First-principles data

We ran the RPA on the rivals' mixture (on r2SCAN's orbitals) on Pb2MgSe3 [P-3m1] and found that its energy above the rivals' mixture by the RPA is 37 meV per atom.
When rhombohedral Co3OPt [R-3m, rhombohedral] is calculated with r2SCAN, the calculated band gap is 0.00 eV.
We ran r2SCANh on triclinic Ga7InO12 [P-1, triclinic] and found that its formation energy is -2.07 eV per atom.
We ran HSE06 on orthorhombic AsRb2SbZn2 [Pmmn, orthorhombic] and found that its calculated least direct gap is 0.97 eV and its calculated band gap with spin-orbit coupling is 0.87 eV.
When Nb16Al7C8P [P-6m2] is calculated with r2SCAN, the density is 6.49 g/cm³, the energy above competing phases is 53 meV/atom, the cohesive energy is 6.60 eV/atom and the states at Fermi level is 0.39 per eV per atom.
When NiIn8Se6 [Pnnm] is calculated with r2SCAN+rVV10, the shear modulus is 16 GPa and the Young's modulus is 41 GPa.
When tetragonal BiFeO4 [I4_1md, tetragonal] is calculated with r2SCAN+U, the net magnetic moment is 0.00 μB per atom.
We ran r2SCAN+rVV10 on V9Te8 [P1] and found that its calculated band gap is 0.00 eV.
We ran r2SCAN on rhombohedral HfLi8O6 [R-3, rhombohedral] and found that its net magnetic moment is 0.00 μB per atom.
We ran r2SCAN on the (10-12) hexagonal CuSbY surface [P6_3/mmc, hexagonal] and found that its work function is 3.69 eV.
We ran r2SCAN+rVV10 on monoclinic Ba5La3Sb6 [P2_1, monoclinic] and found that its formation energy is -1.36 eV per atom.
We ran HSE06 with spin-orbit coupling on SrCd2As2 [Pnma] and found that its calculated band gap is 0.58 eV.
We ran r2SCAN on tetragonal CaCdO2 [I4_1/amd, tetragonal] and found that its volume is 13.3 Å³ per atom.
When rhombohedral N3TaTh [R3m, rhombohedral] is calculated with r2SCAN, the net magnetic moment is 0.00 μB per atom.
When trigonal BeFeIr3Mg [P3m1, trigonal] is calculated with r2SCAN, the net magnetic moment is 0.00 μB per atom.
When the (111) cubic FeHfSn surface [F-43m, cubic] is calculated with r2SCAN, the surface energy is 1.58 J/m².
We ran r2SCAN on rhombohedral HeNi2Si4 [R-3m, rhombohedral] (spin polarisation off) and found that its density is 4.73 g/cm³, its cohesive energy is 4.06 eV/atom and its states at Fermi level is 0.22 per eV per atom.
When Ba6RuTe2 [Fm-3m] is calculated with r2SCAN+rVV10, the volume is 38.8 Å³ per atom.
We ran r2SCAN on tetragonal Al5GeTi2 [P-4m2, tetragonal] and found that its shear modulus is 99 GPa and its Young's modulus is 232 GPa.
We ran r2SCAN on tetragonal CMgN3ScTi2 [P4/mmm, tetragonal] and found that its density is 4.46 g/cm³, its energy above competing phases is 127 meV/atom, its cohesive energy is 6.09 eV/atom and its states at Fermi level is 0.06 per eV per atom.
When rhombohedral Pd2Te7 [R-3, rhombohedral] is calculated with r2SCAN+rVV10, the density is 7.72 g/cm³, the energy above competing phases is 36 meV/atom, the cohesive energy is 3.13 eV/atom and the states at Fermi level is 0.50 per eV per atom.
We ran r2SCAN on Y2AuAl [Fm-3m] and found that its shear modulus is 30.7 GPa and its Young's modulus is 81.5 GPa.
We ran HSE06+D3 on trigonal CsNaRb2S8W2 [P-3m1, trigonal] and found that its net magnetic moment is 0.00 μB per atom.
We ran r2SCAN on cubic GeHf2N4 [Fd-3m, cubic] and found that its volume is 12.2 Å³ per atom.
We ran r2SCAN on cubic CoFe2Ir [Fm-3m, cubic] and found that its density is 11.88 g/cm³, its energy above competing phases is 23 meV/atom, its cohesive energy is 5.47 eV/atom and its states at Fermi level is 0.63 per eV per atom.
We ran r2SCAN on the (201) cubic Al8CaCu6O24Pb surface [Pm-3, cubic] (remark: may be polar) and found that its surface energy is 1.68 J/m².
We ran r2SCAN on monoclinic indium(II) telluride [C2/m, monoclinic] and found that its formation energy is -0.47 eV per atom. Measurements on InTe (I4/mcm) find a formation enthalpy of -71.2 kJ/mol (298.15 K, direct synthesis in a calorimetric bomb).
When Mg5Tl2In12Si5As4P20 [I-42m] is calculated with G0W0 with spin-orbit coupling, the calculated band gap is 1.19 eV.
When orthorhombic SSe3W2 [Pnma, orthorhombic] is calculated with r2SCAN, the shear modulus is 28 GPa and the Young's modulus is 67 GPa.
We ran r2SCAN+rVV10 on monoclinic IrSSi [P2_1/c, monoclinic] and found that its volume is 15.8 Å³ per atom.
We ran r2SCAN on monoclinic HgO4U [P2_1/c, monoclinic] and found that its net magnetic moment is 0.00 μB per atom.
When monoclinic AsO5P [C2/c, monoclinic] is calculated with r2SCAN+rVV10, the net magnetic moment is 0.00 μB per atom.